Q: What does MACE-MPA-0 (machine-learned potential) give for tetragonal GaNbO4 (gallium niobium oxide) (P-4m2)?
A: The volume per atom is 10.7 Å3/atom.
In the lab, GaNbO4 (C2) shows a volume of 12.59 Å³/atom (diffraction).

Task: estimate the DFT-PBE result for Sn4PbGe3 (P3m1).
Answer: calculated E_gap 0.00 eV

Q: What does r2SCAN+D3(BJ) give for hexagonal TiS2 (titanium sulfide) (P63mc) (lattice fixed to that of SnS2)?
A: The hole effective mass (harmonic mean over directions) is 0.799 m_0.

Task: estimate the PET-OMat-S (machine-learned potential) result for D019 Ti3Ga (-1.5% biaxial strain parallel to (0001)).
Answer: volume per atom 16.0 Å3/atom
Experiment gives unstrained Ti3Ga (P63/mmc) a volume of 16.54 Å³/atom (diffraction).

Task: estimate the DFT-PBEsol result for Pb4Ge3Sn (P3m1).
Answer: formation energy from the elements 0.28 eV atom⁻¹

Task: estimate the DFT (LDA) result for rhombohedral ScSbSe2Te (R3m) (uniaxial strain ∥ [1-100]: +2.25%, transverse dimensions constant) (remark: doubtful).
Answer: electron effective mass m* 0.54 m_0

Q: What does rigid-ion Morse (force field) give for ilmenite-type MgGeO3 (R-3)?
A: The volume per atom is 9.9 Å3/atom.
Experiment gives it a volume of 9.67 Å³/atom (diffraction).

Q: What does DFT-PBE give for rhombohedral TaTi4C5 (tantalum titanium carbide) (R-3m) (-1.5% biaxial strain parallel to (0001))?
A: The DOS within ~0.2 eV of E_F is 0.217 states/eV per atom.

Q: What does SevenNet-0 (machine-learned potential) give for SnSi2Ge3 (Imm2) (+1% uniaxial strain along [001])?
A: The volume per atom is 24.1 Å3/atom.

Q: What does DFT-r2SCAN give for orthorhombic InS (indium sulfide) (Pnma)?
A: The DOS within ~0.2 eV of E_F is 0.190 states/eV per atom and the relative energy E_rel (reference: Pnnm structure) is 116.7 meV per atom.

Task: estimate the DFT-r2SCAN result for orthorhombic Pb3ZrTi2O9 (lead zirconium titanium oxide) (Pmm2) (+1% biaxial strain parallel to (100)).
Answer: volume per atom 13.7 Å3/atom

Task: estimate the vdW-DF-cx result for orthorhombic RuNiGeSi (Pmn21) (remark: doubtful: it includes the strain energy of another functional's geometry).
Answer: formation energy from the elements -0.39 eV atom⁻¹

Task: estimate the DFT-PBE result for rhombohedral RuNi intermetallic (R-3m) (+0.75% biaxial strain parallel to (0001)).
Answer: cell parameter a 2.639 Å, c 12.56 Å, crystal density 10.50 g/cm^3, mean nearest-neighbour distance 2.590 Å, shortest Ru nearest-neighbour distance 2.590 Å and longest Ru bond length in the first coordination shell 2.639 Å

Task: estimate the DFT-PBEsol result for In3Cu5O4 (Pm) (at 4 GPa).
Answer: volume per atom 14.0 Å3/atom

Task: estimate the DFT-r2SCAN result for AgCu5Sn2 (Pmm2) (remark: doubtful: the k-mesh, or the interpolation on it, may be too coarse).
Answer: lattice parameter b 5.790 Å, c 4.760 Å, shortest Cu nearest-neighbour distance 2.606 Å and longest Cu bond length in the first coordination shell 3.177 Å

Task: estimate the DFT-PBEsol result for hexagonal MoSeTe (P-6m2).
Answer: hole effective mass (harmonic mean over directions) 0.753 m_0

Task: estimate the PET-MAD-S 1.6 (machine-learned potential) result for cubic ScPb2SbS6 (Fm-3m).
Answer: formation energy from the elements -0.58 eV atom⁻¹

Q: What does DFT-r2SCAN give for cubic Zn2PtGa intermetallic (F-43m)?
A: The DOS within ~0.2 eV of E_F is 0.229 states/eV per atom and the average v_F is 11.47 10⁵ m/s.

Q: What does MACE-MPA-0 (machine-learned potential) give for RbInS2 (I-42d) (at 3 GPa)?
A: The volume per atom is 28.4 Å3/atom.
When RbInS2 (C2/c) at ambient pressure is measured, the volume is 29.33 Å³/atom (diffraction).

Task: estimate the DFT-PBE result for chalcopyrite MgSnAs2 (I-42d).
Answer: hole effective mass (harmonic mean over directions) 0.129 m_0

Task: estimate the DFT-r2SCAN result for orthorhombic WAg intermetallic (Cmmm) (remark: doubtful).
Answer: DOS within ~0.2 eV of E_F 0.610 states/eV per atom and average v_F 6.091 10⁵ m/s

Task: estimate the HSE06@PBE result for orthorhombic ordered Cd0.25Zn0.75Se0.125S0.625Te0.25 (Cmm2) (+1% biaxial strain parallel to (001)).
Answer: calculated E_gap 1.71 eV

Task: estimate the DFT-r2SCAN result for TaW3S8 (Pmm2) (-1% biaxial strain in the (010) plane).
Answer: DOS within ~0.4 eV of E_F 0.237 states/eV per atom

Q: What does DFT-r2SCAN give for hexagonal NbC (niobium carbide) (P63/mmc)?
A: The volume per atom is 11.2 Å3/atom.
Experimentally, NbC (Fm-3m) has a volume of 11.16 Å³/atom (diffraction).